Computed values

crystal  symmetry  functional  ΔH$_f$ [eV/atom]  observed
C15 Co$_2$Zr  -  MS2  -0.29  formation enthalpy -107 kJ/mol (298 K, direct synthesis calorimetry)
B2 YAu  Pm-3m  DFT (LDA)  -0.90  -
WAl4  Cm  PBE+D3  -0.14  -
dimorphite (As4S3)  Pnma  MS2  -0.14  -